At the r²SCAN level, L12 LuAl3 shows a N(E) within ~0.2 eV of EF of 0.296 states/eV per atom and a ⟨vF⟩ of 8.206 10⁵ m/s. According to PBE0@PBE, cubic KNa2Sb (Fm-3m, no. 225) has a calculated direct gap Eg,dir of 2.025 eV. Experiment gives it a band gap of 1.0 eV (cubic, p-type photocathode). According to GGA-PBEsol, trigonal YAlNAs (P3m1, no. 156) has a theoretical density of 4.248 g/cm3, a mean NN distance of 2.117 angstrom, a lattice parameter a of 3.912 angstrom, a lattice parameter c of 6.042 angstrom and a mean Y-site bond distance (CN = 3) of 2.289 angstrom. According to PBEsol+D3, NaCl-type SrO has a cell volume per atom of 16.6 Å³ per atom. Experimentally, it has a volume of 17.01 Å³/atom (diffraction).